We ran HSE06 hybrid DFT on tetragonal Mg2Ca2As2O (I4/mmm) and found that its calculated band gap is 1.72 eV.
We ran HSE06 hybrid DFT on RbHgBr3 (C2/c) and found that its calculated band gap is 2.23 eV.
We ran r²SCANh on TiNbSbO6 (P-1) and found that its calculated band gap is 3.30 eV.
We ran HSE06 hybrid DFT on triclinic MoW5Y36O72 (P-1) and found that its calculated band gap is 3.73 eV.
We ran GW (G0W0 from r²SCAN) on Rb2ZnGeTe4 (I-42m) (start: r²SCAN) and found that its calculated band gap is 1.80 eV.
We ran HSE06 hybrid DFT on hexagonal SnAgLa3Se7 (P6_3) and found that its calculated band gap is 2.21 eV.
When monoclinic CuNdS2 (P2_1/c) is calculated with an optimally tuned hybrid (remark: 4f levels left out), the calculated band gap is 2.29 eV.
When triclinic Ca3GeSi2O9 (P-1) is calculated with HSE06 hybrid DFT, the calculated band gap is 6.26 eV.
When cubic lithium oxide chloride (Li3OCl) (Pm-3m) is calculated with an optimally tuned hybrid, the calculated band gap is 7.94 eV.
When triclinic Zr3FeBa2F20 (P1) is calculated with HSE06 hybrid DFT, the calculated band gap is 2.96 eV.
We ran HSEsol on triclinic BiAl8Ga7Sb16 (P1) and found that its calculated band gap is 0.74 eV.
When Ba7Eu(O2)8 (Cm) is calculated with PBE0, the calculated band gap is 2.65 eV.
We ran r2SCAN meta-GGA on Sc2Zr3N4 (C2/m) and found that its calculated band gap is 0.00 eV.
When CuAlSe2 (I-42d) is measured, the band gap is 2.67 eV (295 K). We ran HSE06 hybrid DFT on chalcopyrite copper aluminum selenide and found that its calculated band gap is 2.34 eV.
We ran HSE06+D3 on monoclinic Bi2Ba2O5 (P2_1/c) and found that its calculated band gap is 2.89 eV.
We ran HSE06 hybrid DFT on monoclinic Al7PtCd16Ag8O32 (Cm) and found that its calculated band gap is 1.05 eV.
Measurements on HfO2 (P21/c) find a band gap of 5.7 eV (monoclinic). When monoclinic hafnium(IV) oxide is calculated with r²SCAN0, the calculated band gap is 6.87 eV.
We ran DD-RSH-CAM with spin-orbit coupling on ScMoO4 (P-1) and found that its calculated band gap is 2.32 eV.
When Sc2GeO5 (C2/c) is calculated with DD-r²SCANH with spin-orbit coupling, the calculated band gap is 7.53 eV.
We ran r²SCANh on Ba3SrTi4O12 (R3m) (no spin) and found that its calculated band gap is 3.62 eV.
When Ag4ScIr3(SO4)8 (P-1) (no spin) is calculated with r²SCANh, the calculated band gap is 3.24 eV.
We ran r2SCAN meta-GGA on Ca5Ru19P12 (P-62m) and found that its calculated band gap is 0.00 eV.
When rhombohedral VMg4O5 (R-3m) is calculated with HSE06 hybrid DFT, the calculated band gap is 3.24 eV.
When monoclinic N2S3O2 (C2/c) is calculated with HSE06 hybrid DFT, the calculated band gap is 2.14 eV.